Within r²SCAN, Mn$_8$Co$_{15}$AuSn$_8$ [F$\bar{4}$3m] is found to have a mass density of 9.47 g/cm3, a decomposition energy (negative if stable) of 13 meV/atom, an atomization energy per atom of 4.07 eV/atom and a total DOS at the Fermi energy of 0.31 per eV per atom.

La$_2$Ir$_2$O$_7$ [Cmc2$_1$] was studied in r²SCAN, where its mass density equals 8.98 g/cm3, its decomposition energy (negative if stable) equals 114 meV/atom, its atomization energy per atom equals 5.93 eV/atom and its total DOS at the Fermi energy equals 0.30 per eV per atom.

Within r²SCAN, In$_2$Ti$_4$N$_3$ [R$\bar{3}$m] is found to have a mass density of 6.49 g/cm3, a decomposition energy (negative if stable) of 31 meV/atom, an atomization energy per atom of 5.59 eV/atom and a total DOS at the Fermi energy of 0.37 per eV per atom.

In experiments on TiO2 (anatase, I41/amd), the smallest direct gap is 3.5 eV. Within HSE, TiO$_2$ (titanium dioxide) [Pmmm] is found to have a calculated smallest direct gap of 2.46 eV.

Within r²SCAN, a (001)-oriented surface of TlHf$_2$S$_4$ [P2$_1$/m] is found to have a work function Φ of 2.93 eV.

RuOF$_2$ [Cc] was studied in r²SCAN, where its calculated E$_{gap}$ equals 0.27 eV.

Within r2SCAN+rVV10, a (110)-oriented surface of ordered Ga$_{0.25}$Al$_{0.75}$Sb [P$\bar{4}$3m] is found to have a surface formation energy of 0.75 J m⁻².

Ba$_2$CBi [C2] was studied in r2SCAN+rVV10, where its enthalpy of formation equals -0.76 eV/atom.

ZnIn$_6$Al$_2$SnN$_{10}$ [P2$_1$] was studied in r²SCAN, where its bulk modulus K equals 155 GPa.

Within r2SCAN+U+rVV10, Ni3Mo4O15 [Cc] is found to have an atomic volume of 10.7 Å^3/atom.

La$_3$MnSi$_5$ [Fdd2] was studied in r²SCAN, where its mass density equals 5.16 g/cm3, its decomposition energy (negative if stable) equals 27 meV/atom, its atomization energy per atom equals 4.96 eV/atom and its total DOS at the Fermi energy equals 0.39 per eV per atom.

ordered In$_{0.9375}$Al$_{0.0625}$N [I$\bar{4}$3m] was studied in r2SCAN+rVV10, where its enthalpy of formation equals -0.22 eV/atom.

ordered In$_{0.5}$Al$_{0.5}$Br$_3$ [R3] was studied in the study of doping limits (r2SCAN+rVV10, against HSE06's band edges), where its p-type doping limit above the VBM equals 0.23 eV and its n-type doping limit below the conduction band minimum equals 0.27 eV.

Within r2SCAN+rVV10, zinc-blende lithium bromide is found to have a magnetic moment per atom of 0.00 μB per atom.

Within r2SCAN+rVV10, ordered Hg$_{0.8}$Zn$_{0.2}$Te [R3m] is found to have a shear modulus G of 15 GPa and a Young's modulus E of 39 GPa.

Within r2SCAN+rVV10, Zr2CuBi3 [P-4m2] is found to have a bulk modulus K of 88 GPa.

LaYGe$_2$ [Pmn2$_1$] was studied in GGA-PBEsol, where its atomic volume equals 24.0 Å^3/atom.

Within GGA-PBEsol, HfTaMoBi [I4/mmm] is found to have an enthalpy of formation of -0.14 eV/atom.

HfOsIrIn [F$\bar{4}$3m] was studied in r²SCAN, where its enthalpy of formation equals -0.53 eV/atom.

Within r²SCAN, KPdNb$_3$O$_9$ [Pnc2] is found to have a bulk modulus K of 133 GPa.

A (100)-oriented surface of RbLa$_2$InO$_5$ [Pnma] was studied in r²SCAN, where its surface formation energy equals 0.72 J m⁻².

Within GGA-PBEsol, a (111)-oriented surface of ordered Ge$_{0.5}$Si$_{0.5}$O$_2$ [C222$_1$] is found to have a surface formation energy of 0.94 J m⁻².

Within r²SCAN, Sr$_4$Ta$_2$S$_9$ [P2/c] is found to have a shear modulus G of 21 GPa and a Young's modulus E of 55 GPa.

NaMo$_6$Sb$_2$ [I4/mmm] was studied in r²SCAN, where its magnetic moment per atom equals 0.00 μB per atom.

Rb31Ga(BF4)2Br24Cl6 [Cmm2] was studied in r2SCAN+rVV10, where its enthalpy of formation equals -2.20 eV/atom.

Within r²SCAN, TaMoSi$_2$N$_5$ [P3m1] is found to have an atomic volume of 10.7 Å^3/atom.

Within r²SCAN, Ba3Ta2O8 [R-3m] is found to have a single-particle level of the hole polaron measured from the VBM of 2.97 eV and an E$_{ST}$ (hole) of 0.92 eV.

The (001) surface of Cd2TeO5 [Cmcm] was studied in r²SCAN, where its ionisation energy equals 6.94 eV.

Within optB86b-vdW, AgAu7(SeO3)8 [P-1] is found to have a calculated E$_{gap}$ of 0.31 eV.

MoIn31Sn16Te16 [P2] was studied in r2SCAN+rVV10, where its bulk modulus K equals 38 GPa.

Within PBEsol ΔSCF, scaled to measurement, Gd3SiO5N [Cmc21] is found to have a predicted lowest Ce³⁺ 4f → 5d excitation energy of 2.72 eV.

TiCr$_2$B$_4$ [Immm] was studied in r²SCAN, where its atomic volume equals 8.5 Å^3/atom.